Simulation summary

Crystal  Space group  Case  Method  Remark  Result  measured
tetragonal Hf2S4Zn  P-4m2  -  r²SCAN  -  mass per unit volume 6.50 g/cc; formation energy ΔEcp relative to the most competing phases 51 meV per atom; cohesive energy Ec 5.21 eV per atom; density of states at the Fermi energy 0.45 per eV per atom  -
kyanite (Al2SiO5)  P-1  temperature: 300  Boltzmann equation in PET-MAD, on a structure that the potential relaxed and DFT didn't  -  wave-like tunneling fraction of κL at 300 K from the Boltzmann transport equation with a machine learning potential 3.93 %; 4-phonon scattering normalised by total scattering for heat-transporting modes at 300 K (phonon Boltzmann equation, MLFF) 2.2 %; Λ at κ_cum/κL = 0.5 (MLP-based phonon BTE, 300 K) 61.4 nm; BTE-calculated a-axis lattice thermal conductivity κL at T = 300 K using a machine learning potential (MLP) 19.94 W/(m K); lattice thermal conductivity along the b axis at 300 K from the Boltzmann transport equation with a machine-learning potential 22.01 W/(m K); lattice thermal conductivity along the c axis at 300 K (BTE, MLIP) 22.02 W/(m K)  thermal conductivity = 17.4 W/(m K) (kyanite, polycrystal, 298 K), thermal conductivity = 12.3 W/(m K) (polycrystal, 308 K, steady-state)
rhombohedral Cu11GeSe16Zn4  R3m  -  r²SCAN  -  shear modulus 19 GPa; Young's modulus E 52 GPa  -
hexagonal IrO9Ta3  P6_3  -  r2SCANh  without LO-TO splitting  top zone-centre optical mode 913 cm-1  -
cubic Ga4Ge4Ni3  P-43m  -  r²SCAN  -  ΔHf -0.18 eV per atom  -
orthorhombic HfO6Ti2  Pbcn  -  HSE06  without LO-TO splitting  top zone-centre optical mode 900 cm-1  -
triclinic Ge7Mn6O30Ti5  P-1  -  r2SCAN+U  -  bulk elastic modulus 139 GPa  -
Ag3Au3In  Cm  -  phonons alone in r2SCAN, at 300 K  -  electron MFP at 300 K from r²SCAN 18.3 nm  -